DFT results

In the lab, Cr (Im-3m) shows a volume of 11.99 Å³/atom (diffraction). When chromium metal (Cr) [Im-3m] is calculated with PBE, the volume is 11.6 Å³ per atom.

Experiment gives MgO (Fm-3m) a volume of 9.35 Å³/atom (300 K, diffraction). We ran rev-vdW-DF2 on MgO [P4/mmm] and found that its volume is 16.1 Å³ per atom.

We ran PET-MAD-S 1.6 (machine-learned potential) on InSbAl2N4 [Pm] and found that its volume is 13.4 Å³ per atom.

We ran PBE on MgDy2Mn2 [P4/mbm] and found that its volume is 22.3 Å³ per atom.

We ran SevenNet-l3i5+D3(BJ) (machine-learned potential) on ordered MgS0.5Se0.5 [P3m1] ([0001] axis strained uniaxially by +2%) and found that its volume is 24.2 Å³ per atom.

We ran LDA on ZnCd2F2Br4 [P4/mmm] and found that its volume is 26.3 Å³ per atom.

We ran PET-OMAD-S (machine-learned potential) on W4VSi10 [I4/mmm] and found that its volume is 13.2 Å³ per atom.

We ran rev-vdW-DF2 on ordered Mg0.75Cd0.25O [Pm-3m] (-1% (110) biaxial strain) and found that its volume is 10.6 Å³ per atom.